First-principles data

At the r2SCAN level, NaCuHfS3 (sodium copper hafnium sulfide) (Cmcm) shows a formation energy of -1.4 eV/atom.
At the r2SCAN+U level, Zn2CrTa2O8 (C2/c) shows a formation energy of -2.5 eV/atom.
According to r2SCAN, intermetallic Mg2ZnGa (P21/m) has a formation energy of -0.1 eV/atom.
According to r2SCAN, intermetallic Y2MgCo (P4/mmm) has a formation energy of -0.1 eV/atom.
At the r2SCAN+rVV10 level, Cs3PmAc2Se6 (cesium promethium actinium selenide) (C2/m) shows a formation energy of -2.1 eV/atom.
According to r2SCAN+rVV10, Na3NbBr7 (Cm) has a formation energy of -1.4 eV/atom.
At the r2SCAN level, intermetallic Pd6Cu5Al (Cmmm) shows a formation energy of -0.3 eV/atom.
At the r2SCAN level, intermetallic La2Ni2Ir (Immm) shows a formation energy of -0.5 eV/atom.
According to r2SCAN+rVV10, TiK2Sb2Se6 (C2/m) has a formation energy of -0.9 eV/atom.
At the r2SCAN level, SnNa2H2F8 (C2/m) shows a formation energy of -2.6 eV/atom.
According to r2SCAN, YCr2Mn10 (Cmcm) has a formation energy of 0.0 eV/atom.
According to r2SCAN, Tm5Si3C (P63/mcm) has a formation energy of -0.8 eV/atom.
According to r2SCAN+rVV10, Y2NICl2 (C2/m) has a formation energy of -2.2 eV/atom.
At the r2SCAN+rVV10 level, Zn(NO3)2·2H2O (P21/c) shows a formation energy of -0.8 eV/atom. Experiment gives Zn(NO3)2·2H2O (P21/c) a formation enthalpy of -264.94 kcal/mol for Zn(NO3)2(H2O)2, or -0.76593 eV/atom (298 K).
At the r2SCAN level, intermetallic YAgZnGa2 (I-4m2) shows a formation energy of -0.5 eV/atom.
At the r2SCAN level, HgCuSBr (Pbam) shows a formation energy of -0.4 eV/atom.
According to r2SCAN, SrAgC2O6 (C2/c) has a formation energy of -1.6 eV/atom.
At the r2SCAN level, Y2Pt4Al3Ge (yttrium platinum aluminum germanide) (P-4m2) shows a formation energy of -1.2 eV/atom.
At the r2SCAN level, TlScSiS4 (P21/m) shows a formation energy of -1.2 eV/atom.
At the r2SCAN+rVV10 level, Na2PmPuTe4 (sodium promethium plutonium telluride) (P2/m) shows a formation energy of -1.5 eV/atom.
According to r2SCAN, NiPt3Zn2 (P4/mmm) has a formation energy of -0.4 eV/atom.
According to r2SCAN+rVV10, Rb2PoBr6 (I4/m) has a formation energy of -1.3 eV/atom.
At the r2SCAN level, Sr5Pb3F (strontium lead fluoride) (I4/mcm) shows a formation energy of -1.3 eV/atom.
According to r2SCAN, CrV2Te4 (C2/m) has a formation energy of -0.5 eV/atom.
According to r2SCAN, intermetallic Sc3IrCu (Cmcm) has a formation energy of -0.6 eV/atom.
At the r2SCAN level, TiNiSi-type LaPtSn (Pnma) shows a formation energy of -1.1 eV/atom.
At the r2SCAN level, Cu2SnS3 (copper tin sulfide) (Fdd2) shows a formation energy of -0.4 eV/atom. When Cu2SnS3 (Cc) is measured, the formation enthalpy is -263.8 kJ/mol, or -0.4557 eV/atom (powder, measured enthalpy of 2CuS + SnS reaction).
According to r2SCAN+rVV10, C11H10MoNO4Pt (P-1) has a formation energy of -0.3 eV/atom.
At the r2SCAN+U+rVV10 level, NiRe2O8 (C2/m) shows a formation energy of -1.7 eV/atom.
At the r2SCAN+rVV10 level, MgHg3S4 (magnesium mercury sulfide) (P-43m) shows a formation energy of -0.6 eV/atom.
At the r2SCAN+U+rVV10 level, CsNaMnCl4 (P21/m) shows a formation energy of -1.9 eV/atom.
At the r2SCAN+rVV10 level, K3Be2Cl8 (R-3m) shows a formation energy of -1.8 eV/atom.